Calculated properties

Calculations on the (11-20) surface of VTlF2 [R-3m] (9.8 Å film) with PBEsol yield a net magnetization of 0.75 μB/atom.
Calculations on a (100) film of Cs2MoOF5 (about 10 Å thick ({110} on the underlying cubic axes), with Br for the outermost F) with HSE12 yield a net magnetization of 0.11 μB/atom.
Calculations on the (110) surface of Co3Cu [P4/mmm] (3.5 Å film) with HSE06 yield a net magnetization of 1.58 μB/atom.
With GAM, we obtain for the (11-20) surface of CoNi3Cu3 [R3m] (6.2 Å film) a net magnetization of 0.55 μB/atom.
Calculations on FeCoNi [Pnma] with optPBE-vdW yield a net magnetization of 1.50 μB/atom. In the lab, Fe0.3333Co0.3333Ni0.3333 (alloy, Fm-3m) shows a saturation moment per atom of 1.7 μB (5 K, SQUID magnetometry).
Calculations on Fe2HfSi2 [Pbcm] with vdW-DF-C09 yield a net magnetization of 0.18 μB/atom.
With WC, we obtain for the (110) surface of Fe2PtPdNi2 [P4/mmm] (7.4 Å film) a net magnetization of 1.31 μB/atom.
With PBEsol, we obtain for a (110) thin film of TiVO4 (about 14 Å thick ({112} on the underlying tetragonal axes), with S for the outermost O) a net magnetization of 0.15 μB/atom.
Calculations on IrCoPbO6 [P-31m] with MS1 yield a net magnetization of 0.05 μB/atom.
Calculations on HfVO4 [P2/c] with PBEsol yield a net magnetization of 0.17 μB/atom.
With BEEF-vdW, we obtain for the (11-20) surface of CrWN2 [R3m] (8.5 Å film) (remark: not the ground state) a net magnetization of 0.80 μB/atom.
With r2SCAN, we obtain for the (100) surface of ErOs2Si2 [I4/mmm] (6.2 Å film) a net magnetization of 0.59 μB/atom.